Compound & Symmetry & Case & measured & Method & Remark & Result \\
\hline
L10 IrV & - & - & - & optB88-vdW & - & lowest optical-branch frequency at the BZ center (negative for an imaginary mode) 163.4 cm⁻¹ \\
Janus SnSSe & P3m1 & +2% uniaxial strain along [11-20] & - & PET-OMAD-S+D3(BJ) (machine-learned potential) & doubtful: it relaxed to a cell whose proportions differ from the given one's by over 8% & energy relative to the unstrained structure 2.456 meV/atom; stress along the uniaxial loading direction (positive for tension) 1.746 GPa \\
triclinic BiBr$_{5}$IInRb$_{2}$ & No. 1 & - & - & hybrid DFT (HSE06) & - & calculated minimum direct band gap 1.537 eV \\
orthorhombic Ca$_{4}$NPTe & No. 63 & - & - & PET-OMAD-S (machine-learned potential) & without LO-TO splitting & highest phonon wavenumber at q = 0 (without LO–TO splitting) 499 cm⁻¹ \\
tetragonal Nb$_{3}$Pd & No. 123 & - & - & DFT (PBEsol) & - & Fermi velocity averaged over the Fermi surface 3.722 10⁵ m/s; direction-averaged ω$_{p}$ 5.583 eV; ħω_p,ab 5.622 eV; c-axis Drude plasma frequency 5.505 eV; directionally averaged resistivity–mean free path product 7.878 10⁻¹⁶ Ω m²; in-plane ρ$_{0}$ × λ (⊥ c) 7.893 10⁻¹⁶ Ω m² \\
monoclinic CaO$_{6}$Pb$_{2}$W & No. 12 & - & - & hybrid DFT (HSE06) & - & density 8.564 g/cm³; avg. NN distance r$_{NN}$ 2.071 angstrom; cell parameter a 9.900 angstrom; b lattice parameter 5.786 angstrom; unit-cell parameter c 6.008 angstrom; lattice parameter β (conventional cell) 124.2 ° \\
LiGeP & R3m & - & - & DFT (PBEsol) & doubtful: two programs disagree under PBEsol & isotropic average of the lattice thermal conductivity tensor at 300 K 3.486 W m-1 K-1; κ$_{L}$ (⊥ c, 300 K) 4.281 W m-1 K-1; Tr(κ$_{L}$)/3 at 300 K with zero isotopic mass variance 3.544 W m-1 K-1 \\
NaBa2SbO & P4/mmm & - & - & hybrid DFT (HSE06) & - & calculated energy gap 0.4 eV \\
La6Cu3Ni & Amm2 & +1% uniaxial strain along [010] & - & HSE12s+SOC & - & calculated energy gap 0.0 eV \\
tetragonal Mg$_{2}$NiSc$_{2}$ & No. 139 & - & - & OFR2 & - & atomic volume 20 A^3/atom \\
Cs4Sr4AsPBi2 & I4mm & - & - & GW (G₀W₀@HSE06) & - & calculated minimum direct band gap 1.609 eV \\
tetragonal AgAsLi$_{2}$S$_{4}$ & No. 121 & - & - & DFT (PBEsol) & - & elastic constant C$_{13}$ 33.82 GPa; elastic constant C$_{33}$ 44.93 GPa; elastic constant C$_{44}$ 14.81 GPa; ν (Hill average) 0.351; polycrystalline P-wave velocity 4.239 km s⁻¹; polycrystalline transverse sound velocity 2.029 km s⁻¹ \\
YAlCO & R-3m & - & - & DFT-LDA & - & hole eff. mass (directional harmonic avg.) 0.406 m_0 \\
NiAs-type STi & - & -1.2% uniaxial strain along [1-100] & - & vdW-DF2 & - & lowest optical-branch frequency at the BZ center (negative for an imaginary mode) 205.6 cm⁻¹ \\
zincblende MgS & - & - & MgS (Fm-3m): formation enthalpy = -333 kJ/mol & r2SCAN+rVV10 & - & formation energy -1.7 eV per atom \\
hexagonal GeNbPt & No. 186 & - & GeNbPt (Pnma): band gap = 0 eV (metallic, no gap) & PBEsol+DMFT & - & calculated energy gap 0.0 eV \\